Calculated properties

At the GGA-PBE level, t-zirconia (-1.2% biaxial strain in the (110) plane) shows a lattice constant a of 3.610 Å, a lattice constant c of 5.217 Å, a density of 6.020 g/cm³, a mean distance to the nearest neighbour of 2.080 Å, a shortest distance from O to its first shell of neighbours of 2.080 Å and a longest distance from O to its first shell of neighbours of 2.080 Å. As measured, unstrained ZrO2 (tetragonal, P42/nmc) has a = 5.11 Å (face-centred fluorite-type cell) and a density of 6.1 g/cm³ (theoretical density). At the r2SCAN meta-GGA level, Cd3In2Ge3C2 [P-6m2] (at 3 GPa) shows a lattice constant a of 3.849 Å, a lattice constant c of 15.57 Å, a density of 6.722 g/cm³, a mean distance to the nearest neighbour of 2.267 Å and a mean distance from the In site to its 3 nearest neighbours of 2.778 Å. At the PET-OMAD-S (machine-learned potential) level, CaFCl [P63/mmc] (+1% biaxial strain in the (11-20) plane) shows a volume of 17.9 Å³/atom. In the lab, unstrained CaFCl (P4/nmm) shows a volume of 17.23 Å³/atom (diffraction). According to r2SCAN meta-GGA, CdHg2Te3 [C2] (remark: without LO-TO splitting) has a highest zone-center phonon frequency of 180 cm-1. At the GGA-PBE level, Zn3SO2 [Cmc2_1] (+1.5% biaxial strain in the (001) plane, other dimensions held) shows a hole mass (harmonic mean over directions) of 0.413 m_e, an energy relative to the unstrained cell of 4.490 meV/atom and a mean in-plane stress, positive in tension of 3.359 GPa. At the LAK level, HfZrO4 [P-4m2] (-3% biaxial strain in the (100) plane) shows an energy relative to the unstrained cell of 20.99 meV/atom and a mean in-plane stress, positive in tension of -9.860 GPa. According to PBEsol+D3(BJ), selenium [P3_121] (+3% biaxial strain in the (0001) plane, other dimensions held) (remark: doubtful: the gap is so narrow that the bands may be inverted) has a hole mass (harmonic mean over directions) of 0.153 m_e. Experiment gives unstrained Se (trigonal, P3121) a hole mass of 1.4 m_e (density-of-states). According to GGA-PBEsol, BaCd2P2 [P-3m1] (+1.6% biaxial strain in the (0001) plane) (remark: doubtful) has a mean electron effective mass of 0.12 m_e.